Computed values

- RhCo₃Ni (space group Imm2, orthorhombic): HSE06 magnetic moment per atom 0.0 μB/atom
- SrCaY4O8 (space group Amm2), -1.2% biaxial strain in the (001) plane: HSE06 computed band gap 4.6 eV
- TiSn₃SSe₇ (space group P3m1, trigonal): r2SCAN+D3(BJ)-ATM+SOC formation energy per atom -0.6 eV per atom
- CsCl-type RhAl, (001) in-plane biaxial strain of +0.75%: r2SCAN electronic density of states near the Fermi level (within about 0.2 eV) 0.283 states/eV per atom, avg. Fermi velocity vF 5.557 10⁵ m/s, strain energy 1.631 meV per atom, mean in-plane stress (negative in compression) 2.834 GPa
- Cd2SeTe (space group P-4m2): PET-MAD-S 1.6+D3(BJ) (machine-learned potential) V/N 31 Å³ per atom
- NaLiWO₄ (space group I-4, tetragonal): PBEsol bulk modulus B 31 GPa
- KAg₃F₆ (space group Cmmm, orthorhombic): SOGGA V/N 16 Å³ per atom
- PbMg₇S₆Se₂ (space group P3m1, trigonal), lattice fixed to that of CdMg₇S₆Se₂: r2SCAN electron band mass 1.31 m0
- Zr₄Co₄AlSn (space group C2/m, monoclinic): vdW-DF-cx electronic density of states near the Fermi level (within about 0.2 eV) 1.047 states/eV per atom
- Nb₂TaMo₆ (space group C2/m, monoclinic), -1.5% strain applied along the [100] axis: r2SCAN maximum first-shell Mo–neighbour separation r_max 2.795 angstrom, average Poisson strain 0.540 %
- YSc2Ge4 (space group Immm): HSE06 formation energy per atom -0.8 eV per atom
- φ-AgIn₂: HSE12s V/N 23 Å³ per atom [measured: volume 22.17 Å³/atom (diffraction)]